Calculated properties

## magnesium aluminate spinel
Boltzmann equation in r2SCAN results
wave-like tunneling fraction of the lattice thermal conductivity at room temperature from the Boltzmann transport equation with r2SCAN: 3.40 %
max-to-min anisotropy ratio of the phonon thermal conductivity at room temperature from r²SCAN BTE calculations: 1.00
smallest principal value of the lattice thermal conductivity tensor at room temperature from the Boltzmann transport equation with r²SCAN: 35.72 W/m-K
mode-averaged phonon linewidth normalized by frequency at room temperature with the r2SCAN meta-GGA: 0.8 %
direction-averaged lattice contribution to the thermal conductivity at room temperature from Boltzmann transport theory at the r2SCAN level: 35.72 W/m-K
measured: thermal conductivity = 14.6 W/(m K) (spinel, 300 K)

## CeSiBO5 in P31
Boltzmann equation in r2SCAN results
wave-like tunneling fraction of the lattice thermal conductivity at room temperature from the Boltzmann transport equation with r2SCAN: 8.24 %
r2SCAN Boltzmann-equation mean phonon linewidth relative to frequency at room temperature: 1.51 %

## BaMg₂S₃ in Immm
Boltzmann equation in r2SCAN results
wave-like tunneling fraction of the lattice thermal conductivity at room temperature from the Boltzmann transport equation with r2SCAN: 7.46 %
max-to-min anisotropy ratio of the phonon thermal conductivity at room temperature from r²SCAN BTE calculations: 1.56
smallest principal value of the lattice thermal conductivity tensor at room temperature from the Boltzmann transport equation with r²SCAN: 2.70 W/m-K
r2SCAN Boltzmann-equation mean phonon linewidth relative to frequency at room temperature: 2.87 %
direction-averaged lattice contribution to the thermal conductivity at room temperature from Boltzmann transport theory at the r2SCAN level: 3.36 W/m-K

## MgHgSeS in P3m1
Boltzmann equation in r2SCAN+rVV10 results
wave-like tunneling fraction of the lattice thermal conductivity at room temperature from the Boltzmann transport equation with r2SCAN: 3.66 %
max-to-min anisotropy ratio of the phonon thermal conductivity at room temperature from r²SCAN BTE calculations: 1.79
smallest principal value of the lattice thermal conductivity tensor at room temperature from the Boltzmann transport equation with r²SCAN: 1.32 W/m-K
r2SCAN Boltzmann-equation mean phonon linewidth relative to frequency at room temperature: 4.90 %
direction-averaged lattice contribution to the thermal conductivity at room temperature from Boltzmann transport theory at the r2SCAN level: 2.01 W/m-K

## PtSnSe in P2₁3
Boltzmann equation in r2SCAN results
wave-like tunneling fraction of the lattice thermal conductivity at room temperature from the Boltzmann transport equation with r2SCAN: 0.86 %
max-to-min anisotropy ratio of the phonon thermal conductivity at room temperature from r²SCAN BTE calculations: 1.00
smallest principal value of the lattice thermal conductivity tensor at room temperature from the Boltzmann transport equation with r²SCAN: 10.08 W/m-K
r2SCAN Boltzmann-equation mean phonon linewidth relative to frequency at room temperature: 0.44 %
direction-averaged lattice contribution to the thermal conductivity at room temperature from Boltzmann transport theory at the r2SCAN level: 10.08 W/m-K

## Mg₃ZnSe₄ in P4̄3m
Boltzmann equation in r2SCAN results
wave-like tunneling fraction of the lattice thermal conductivity at room temperature from the Boltzmann transport equation with r2SCAN: 1.00 %
max-to-min anisotropy ratio of the phonon thermal conductivity at room temperature from r²SCAN BTE calculations: 1.00
lattice thermal conductivity along the least conductive direction at room temperature (r2SCAN): 16.21 W/m-K
r2SCAN Boltzmann-equation mean phonon linewidth relative to frequency at room temperature: 0.75 %
direction-averaged lattice contribution to the thermal conductivity at room temperature from Boltzmann transport theory at the r2SCAN level: 16.21 W/m-K

## Hg₂SnSiP₄ in I4̄
Boltzmann equation in r2SCAN results
wave-like tunneling fraction of the lattice thermal conductivity at room temperature from the Boltzmann transport equation with r2SCAN: 3.02 %
max-to-min anisotropy ratio of the phonon thermal conductivity at room temperature from r²SCAN BTE calculations: 1.13
smallest principal value of the lattice thermal conductivity tensor at room temperature from the Boltzmann transport equation with r²SCAN: 1.72 W/m-K
r2SCAN Boltzmann-equation mean phonon linewidth relative to frequency at room temperature: 1.41 %
κl,avg at room temperature (r²SCAN): 1.88 W/m-K

## Cd₄BeSe₅ in I4̄
Boltzmann equation in r2SCAN results
wave-like tunneling fraction of the lattice thermal conductivity at room temperature from the Boltzmann transport equation with r2SCAN: 2.23 %
max-to-min anisotropy ratio of the phonon thermal conductivity at room temperature from r²SCAN BTE calculations: 1.19
smallest principal value of the lattice thermal conductivity tensor at room temperature from the Boltzmann transport equation with r²SCAN: 3.79 W/m-K
r2SCAN Boltzmann-equation mean phonon linewidth relative to frequency at room temperature: 1.38 %
direction-averaged lattice contribution to the thermal conductivity at room temperature from Boltzmann transport theory at the r2SCAN level: 4.27 W/m-K

## In2BiP in I-42d
Boltzmann equation in r2SCAN results
wave-like tunneling fraction of the lattice thermal conductivity at room temperature from the Boltzmann transport equation with r2SCAN: 1.15 %
r2SCAN Boltzmann-equation mean phonon linewidth relative to frequency at room temperature: 0.74 %

## Na2Li2B2O5 in Cmcm
Boltzmann equation in r2SCAN results
wave-like tunneling fraction of the lattice thermal conductivity at room temperature from the Boltzmann transport equation with r2SCAN: 22.92 %
max-to-min anisotropy ratio of the phonon thermal conductivity at room temperature from r²SCAN BTE calculations: 1.86
smallest principal value of the lattice thermal conductivity tensor at room temperature from the Boltzmann transport equation with r²SCAN: 2.05 W/m-K
r2SCAN Boltzmann-equation mean phonon linewidth relative to frequency at room temperature: 5.98 %
κl,avg at room temperature (r²SCAN): 2.69 W/m-K

## yttrium heptatantalate in P6̄c2
Boltzmann equation in r2SCAN results
wave-like tunneling fraction of the lattice thermal conductivity at room temperature from the Boltzmann transport equation with r2SCAN: 31.93 %
r2SCAN Boltzmann-equation mean phonon linewidth relative to frequency at room temperature: 4.81 %
κl,avg at room temperature (r²SCAN): 2.3 W/m-K

## Ba₂CaUO₆ in P2₁/c
Boltzmann equation in r2SCAN results
wave-like tunneling fraction of the lattice thermal conductivity at room temperature from the Boltzmann transport equation with r2SCAN: 24.27 %
lattice thermal conductivity anisotropy κ_max/κ_min at room temperature (r2SCAN): 1.16
lattice thermal conductivity along the least conductive direction at room temperature (r2SCAN): 1.39 W/m-K
mode-averaged phonon linewidth normalized by frequency at room temperature with the r2SCAN meta-GGA: 4.4 %
direction-averaged lattice contribution to the thermal conductivity at room temperature from Boltzmann transport theory at the r2SCAN level: 1.51 W/m-K

## Na2GeSe3 in P21/c
Boltzmann equation in r2SCAN results
wave-like tunneling fraction of the lattice thermal conductivity at room temperature from the Boltzmann transport equation with r2SCAN: 25.16 %
max-to-min anisotropy ratio of the phonon thermal conductivity at room temperature from r²SCAN BTE calculations: 1.50
smallest principal value of the lattice thermal conductivity tensor at room temperature from the Boltzmann transport equation with r²SCAN: 0.48 W/m-K
r2SCAN Boltzmann-equation mean phonon linewidth relative to frequency at room temperature: 7.38 %
direction-averaged lattice contribution to the thermal conductivity at room temperature from Boltzmann transport theory at the r2SCAN level: 0.60 W/m-K

## Al₈SiO₁₄ in Pmc2₁
Boltzmann equation in r2SCAN+rVV10 results
wave-like tunneling fraction of the lattice thermal conductivity at room temperature from the Boltzmann transport equation with r2SCAN: 4.27 %
r2SCAN Boltzmann-equation mean phonon linewidth relative to frequency at room temperature: 0.87 %

## Be₂TeS in I4̄2d
Boltzmann equation in r2SCAN results
wave-like tunneling fraction of the lattice thermal conductivity at room temperature from the Boltzmann transport equation with r2SCAN: 0.47 %
max-to-min anisotropy ratio of the phonon thermal conductivity at room temperature from r²SCAN BTE calculations: 1.12
smallest principal value of the lattice thermal conductivity tensor at room temperature from the Boltzmann transport equation with r²SCAN: 30.82 W/m-K
r2SCAN Boltzmann-equation mean phonon linewidth relative to frequency at room temperature: 0.42 %
direction-averaged lattice contribution to the thermal conductivity at room temperature from Boltzmann transport theory at the r2SCAN level: 32.09 W/m-K
direction-averaged κL (r2SCAN, 300 K, 20 nm grains): 4.39 W/m-K

## Cu₂BeSnTe₄ in I4̄
Boltzmann equation in r2SCAN+rVV10 results
wave-like tunneling fraction of the lattice thermal conductivity at room temperature from the Boltzmann transport equation with r2SCAN: 0.58 %
max-to-min anisotropy ratio of the phonon thermal conductivity at room temperature from r²SCAN BTE calculations: 1.17
smallest principal value of the lattice thermal conductivity tensor at room temperature from the Boltzmann transport equation with r²SCAN: 8.34 W/m-K
r2SCAN Boltzmann-equation mean phonon linewidth relative to frequency at room temperature: 1.04 %
direction-averaged lattice contribution to the thermal conductivity at room temperature from Boltzmann transport theory at the r2SCAN level: 9.31 W/m-K

## Cs3Bi7Se12 in Cm
Boltzmann equation in r2SCAN results
wave-like tunneling fraction of the lattice thermal conductivity at room temperature from the Boltzmann transport equation with r2SCAN: 34.83 %
max-to-min anisotropy ratio of the phonon thermal conductivity at room temperature from r²SCAN BTE calculations: 2.87
smallest principal value of the lattice thermal conductivity tensor at room temperature from the Boltzmann transport equation with r²SCAN: 0.31 W/m-K
r2SCAN Boltzmann-equation mean phonon linewidth relative to frequency at room temperature: 6.45 %
direction-averaged lattice contribution to the thermal conductivity at room temperature from Boltzmann transport theory at the r2SCAN level: 0.61 W/m-K

## Mg₂SeS in P4̄m2
Boltzmann equation in r2SCAN results
wave-like tunneling fraction of the lattice thermal conductivity at room temperature from the Boltzmann transport equation with r2SCAN: 0.32 %
max-to-min anisotropy ratio of the phonon thermal conductivity at room temperature from r²SCAN BTE calculations: 1.29
smallest principal value of the lattice thermal conductivity tensor at room temperature from the Boltzmann transport equation with r²SCAN: 17.15 W/m-K
r2SCAN Boltzmann-equation mean phonon linewidth relative to frequency at room temperature: 0.70 %
direction-averaged lattice contribution to the thermal conductivity at room temperature from Boltzmann transport theory at the r2SCAN level: 20.44 W/m-K

## zinc-blende ZnS
Boltzmann equation in r2SCAN results
wave-like tunneling fraction of the lattice thermal conductivity at room temperature from the Boltzmann transport equation with r2SCAN: 1.07 %
max-to-min anisotropy ratio of the phonon thermal conductivity at room temperature from r²SCAN BTE calculations: 1.00
smallest principal value of the lattice thermal conductivity tensor at room temperature from the Boltzmann transport equation with r²SCAN: 36.06 W/m-K
mode-averaged phonon linewidth normalized by frequency at room temperature with the r2SCAN meta-GGA: 1.8 %
direction-averaged lattice contribution to the thermal conductivity at room temperature from Boltzmann transport theory at the r2SCAN level: 36.06 W/m-K
measured: thermal conductivity = 27 W/(m K) (cubic, single crystal, undoped)

## wurtzite-derived Zn₃MoN₄
Boltzmann equation in r2SCAN results
wave-like tunneling fraction of the lattice thermal conductivity at room temperature from the Boltzmann transport equation with r2SCAN: 1.00 %
max-to-min anisotropy ratio of the phonon thermal conductivity at room temperature from r²SCAN BTE calculations: 1.22
smallest principal value of the lattice thermal conductivity tensor at room temperature from the Boltzmann transport equation with r²SCAN: 28.82 W/m-K
r2SCAN Boltzmann-equation mean phonon linewidth relative to frequency at room temperature: 1.10 %
direction-averaged lattice contribution to the thermal conductivity at room temperature from Boltzmann transport theory at the r2SCAN level: 31.43 W/m-K
direction-averaged κL (r2SCAN, 300 K, 20 nm grains): 5.49 W/m-K

## Mg₂HgCdS₄ in I4̄2m
Boltzmann equation in r2SCAN results
wave-like tunneling fraction of the lattice thermal conductivity at room temperature from the Boltzmann transport equation with r2SCAN: 3.47 %
max-to-min anisotropy ratio of the phonon thermal conductivity at room temperature from r²SCAN BTE calculations: 2.27
smallest principal value of the lattice thermal conductivity tensor at room temperature from the Boltzmann transport equation with r²SCAN: 2.06 W/m-K
r2SCAN Boltzmann-equation mean phonon linewidth relative to frequency at room temperature: 2.28 %
direction-averaged lattice contribution to the thermal conductivity at room temperature from Boltzmann transport theory at the r2SCAN level: 3.80 W/m-K

## sodium triniobate in P2₁/c
Boltzmann equation in r2SCAN results
wave-like tunneling fraction of the lattice thermal conductivity at room temperature from the Boltzmann transport equation with r2SCAN: 21.61 %
lattice thermal conductivity anisotropy κ_max/κ_min at room temperature (r2SCAN): 1.82
lattice thermal conductivity along the least conductive direction at room temperature (r2SCAN): 2.30 W/m-K
mode-averaged phonon linewidth normalized by frequency at room temperature with the r2SCAN meta-GGA: 2.4 %
direction-averaged lattice contribution to the thermal conductivity at room temperature from Boltzmann transport theory at the r2SCAN level: 3.08 W/m-K

## monoclinic lutetium oxide
Boltzmann equation in r2SCAN results
wave-like tunneling fraction of the lattice thermal conductivity at room temperature from the Boltzmann transport equation with r2SCAN: 9.06 %
max-to-min anisotropy ratio of the phonon thermal conductivity at room temperature from r²SCAN BTE calculations: 1.42
smallest principal value of the lattice thermal conductivity tensor at room temperature from the Boltzmann transport equation with r²SCAN: 4.31 W/m-K
r2SCAN Boltzmann-equation mean phonon linewidth relative to frequency at room temperature: 2.96 %
κl,avg at room temperature (r²SCAN): 5 W/m-K
measured: Lu2O3 (Ia-3): thermal conductivity = 12.2 W/(m K) (295 K)

## YIr₂O₆ in P3̄1m
Boltzmann equation in r2SCAN results
wave-like tunneling fraction of the lattice thermal conductivity at room temperature from the Boltzmann transport equation with r2SCAN: 2.18 %
r2SCAN Boltzmann-equation mean phonon linewidth relative to frequency at room temperature: 1.04 %